DFT results

the lithium gallium germanide LiGaGe (P6₃mc) was studied in PBEsol, where its average volume per atom equals 16.9 Å3/atom. In experiments on LiGaGe (P63mc), the volume is 17.07 Å³/atom (diffraction).